Calculated properties

(001)-oriented rutile manganese dioxide surface, 5.7 Å film / PBEsol (remark: not the ground state) / ionisation energy: 5.64 eV
stishovite (silica) in P4$_{2}$/mnm, #136, (110)-oriented surface, 11.9 Å film / PBEsol / ionisation energy: 7.98 eV [lab value: SiO2 (amorphous): ionisation energy = 9.4 eV]
bismuth telluride in R$\bar{3}$m, #166, two-dimensional structure, 1 layer / PBEsol+D3(BJ) / ionisation energy: 5.40 eV [lab value: Bi2Te3 (R-3m): ionisation energy = 5.3 eV (photoemission threshold)]
silicon nitride, (0001)-cut slab, about 7 Å thick, with Sb for the outermost N / r²SCAN / ionisation energy: 5.43 eV
CdZn3O4 in P3m1, (11-20) surface, 8.2 Å film / PBE+D3 / ionisation energy: 5.85 eV
WMoSe4, sheet / PBEsol / ionisation energy: 5.04 eV
(100)-oriented CCsNS surface in Pnma, #62, 4.0 Å film / PBE / ionisation energy: 5.42 eV
HfSSe, two-dimensional structure, under +2.4% of biaxial strain in its plane / PBEsol (remark: doubtful) / ionisation energy: 6.00 eV
(11$\bar{2}$0)-oriented ordered Mg$_{0.5}$Zn$_{0.5}$O surface in R3m, #160, 4.9 Å film / PBE+D3(BJ) / ionisation energy: 5.12 eV
γ-Y2Si2O7 in P21/c, (010) surface, 16.2 Å film / PBEsol / ionisation energy: 6.54 eV
(10$\bar{1}$0)-oriented 2H-silicon carbide surface, 8.0 Å film, hydrogen-capped / PBEsol / ionisation energy: 4.97 eV
(10$\bar{1}$0)-oriented wurtzite magnesium telluride surface, 4.0 Å film / PBE+D3 / ionisation energy: 5.80 eV
InGaNAs in P3m1, (11-20) surface, 7.4 Å film / RPBE+D3 / ionisation energy: 4.48 eV
zinc-blende GaP in F-43m, (110) surface, 17.3 Å film / PBE+D3(BJ) / ionisation energy: 5.33 eV [lab value: ionisation energy = 6.01 eV ((110) face)]
BN in P-6m2, sheet, 1 layer / r²SCAN / ionisation energy: 6.03 eV
Sc3Al2N5 in C2/m, (100) surface, 13.2 Å film / PBEsol / ionisation energy: 4.07 eV
ordered ZrNCl$_{0.75}$I$_{0.125}$Br$_{0.125}$, two-dimensional structure / PBEsol (remark: doubtful) / ionisation energy: 6.52 eV
(010)-oriented La$_{2}$MgO$_{6}$Ti surface in P2$_{1}$/c, #14, 11.3 Å film / PBE / ionisation energy: 5.68 eV
SiSn in Pmm2, (100) surface, 6.3 Å film, hydrogen-capped / PBEsol / ionisation energy: 4.65 eV
ZrTi3O8 in Cmmm, (010) surface, 10.0 Å film / r²SCAN+rVV10 / ionisation energy: 7.37 eV
(11$\bar{2}$0)-oriented As$_{2}$BeSn surface in R3m, #160, 4.0 Å film / BLYP+D3(BJ) / ionisation energy: 4.78 eV
thenardite (sodium sulphate) in Fddd, #70, (010)-oriented surface, 9.8 Å film / HSE03 / ionisation energy: 7.72 eV
(11$\bar{2}$0)-oriented Ge$_{2}$Se$_{2}$SnTe surface in P3m1, #156, 6.2 Å film / HSE06@PBE / ionisation energy: 5.09 eV
(110)-oriented dipotassium sodium hexafluoroaluminate surface in Fm$\bar{3}$m, #225, 11.5 Å film / PBEsol / ionisation energy: 7.49 eV
β-lead(II) oxide in Pbcm, #57, two-dimensional structure, 1 layer / PBE+D3(BJ) / ionisation energy: 4.72 eV
(100)-oriented CGeSi$_{2}$ surface in Pmn2$_{1}$, #31, 8.5 Å film / PBEsol / ionisation energy: 4.83 eV
(10$\bar{1}$0)-oriented BaNaP surface in P$\bar{6}$2m, #189, 13.6 Å film / B3LYP / ionisation energy: 2.76 eV
(11$\bar{2}$0)-oriented AsCdCs$_{4}$P surface in R3m, #160, 9.3 Å film / PBEsol / ionisation energy: 2.54 eV
(11$\bar{2}$0)-oriented CLaLi$_{3}$Se surface in P3m1, #156, 6.1 Å film / AM05 / ionisation energy: 2.86 eV
(010)-oriented Ba$_{2}$O$_{3}$Pd surface in Immm, #71, 4.1 Å film / r²SCAN+rVV10 / ionisation energy: 3.18 eV
CrP$_{2}$Se$_{8}$V in C2, #5, two-dimensional structure, 2 layers / r²SCAN+rVV10 / ionisation energy: 5.34 eV
(11$\bar{2}$0)-oriented ClMg$_{2}$P surface in P$\bar{6}$m2, #187, 9.0 Å film / HSE06@PBE / ionisation energy: 5.54 eV